Calculations on Mn2Pd4InP (space group #166) with MACE-MPA-0 (machine-learned potential) yield a V/N of 15.6 Å^3/atom.

Calculations on KAg3F6 (space group #65) with DFT (LDA) yield a V/N of 15.4 Å^3/atom.

Experimentally, SrTiO3 (Pm-3m) has a volume of 11.91 Å³/atom (diffraction). Calculations on tausonite (SrTiO3) with LAK yield a V/N of 12.2 Å^3/atom.

Experimentally, unstrained LaVO4 (P21/c) has a volume of 13.91 Å³/atom (diffraction). With DFT-PBEsol, we obtain for tetragonal LaVO4 (+0.75% biaxial strain in the (001) plane) a V/N of 15.1 Å^3/atom.

With PBEsol+D3(BJ), we obtain for AgBC4N4 (space group #215) a V/N of 18.0 Å^3/atom.

With SevenNet-0 (machine-learned potential), we obtain for Ag2TcFCl5 (space group #107) (remark: doubtful: it relaxed to a cell whose proportions differ from the given one's by over 8%) a V/N of 27.3 Å^3/atom.

With r²SCAN+rVV10, we obtain for TiSn4C5 (space group #156) a V/N of 15.5 Å^3/atom.

Calculations on K2CuAgHf2S6 (space group #38) with DFT-PBEsol yield a V/N of 21.4 Å^3/atom.

As measured, unstrained FeB (Pnma) has a volume of 8.23 Å³/atom (300 K, diffraction). Calculations on FeB (space group #187) (+1.5% uniaxial strain along [1-100]) with r²SCAN+rVV10 yield a V/N of 8.0 Å^3/atom.

Experimentally, AsS (P21/c) at ambient pressure has a volume of 24.91 Å³/atom (293 K, diffraction). Calculations on AsS (space group #36) (at 4.5 GPa) with r²SCAN+D3(BJ) yield a V/N of 18.7 Å^3/atom.

With DFT-PBEsol, we obtain for CeReIn5 (space group P4/mmm) a V/N of 23.3 Å^3/atom.

With BEEF-vdW, we obtain for GaBAs2 (space group #160) a V/N of 18.9 Å^3/atom.

Calculations on Pb2Hf2ZrO8 (space group #12) (at 20 GPa) with rSCAN yield a V/N of 13.5 Å^3/atom.

With HSE06+D3, we obtain for C20H13Br2As (space group #2) a V/N of 12.1 Å^3/atom.

With PET-MAD-S 1.6 (machine-learned potential), we obtain for PbCdSTe (space group #160) (at 1.5 GPa) a V/N of 26.6 Å^3/atom.

Calculations on COS (space group R3m) (at 4 GPa) with r²SCAN+D3(BJ)-ATM yield a V/N of 16.2 Å^3/atom.